First-principles data

## tetrataenite (NiFe)
DFT-PBEsol results
atomic volume: 11 Å^3/atom
measured: volume = 11.49 Å³/atom (diffraction)

## (101̄1)-oriented trigonal tellurium surface (P3₁21, trigonal), 11.6-Å-thick slab
DFT-PBE results
vacuum work function: 5.2 eV
measured: Te (P3121): work function = 4.95 eV

## (010)-oriented monoclinic calcium diantimonide surface (P2₁/m, monoclinic), 6.4-Å-thick slab
DFT-PBE results
vacuum work function: 4.0 eV

## hexagonal WMo₃N₄ (P6̄m2, hexagonal), O_N (next to 3 Mo and 3 W), dopant: O, 6.25%
DFT-PBEsol results
density of states N(E) averaged over approximately EF ± 0.4 eV: 0.425 states/eV per atom

## GaAlO3 (R-3)
DFT-PBEsol results
atomic volume: 9 Å^3/atom

## monoclinic InGa₃As₂P₂ (Pm, monoclinic)
DFT-PBEsol results
unit-cell edge length a: 5.653 Å
b-axis lattice constant: 3.995 Å
unit-cell parameter c: 16.03 Å

## hexagonal boron monophosphide (P6₃/mmc, hexagonal)
DFT (LDA) results
atomic volume: 15 Å^3/atom
measured: BP (F-43m): volume = 11.77 Å³/atom (diffraction)

## zincblende aluminum monophosphide
DFT (LDA) results
highest Γ-point phonon frequency of the simulation cell: 444.4 cm-1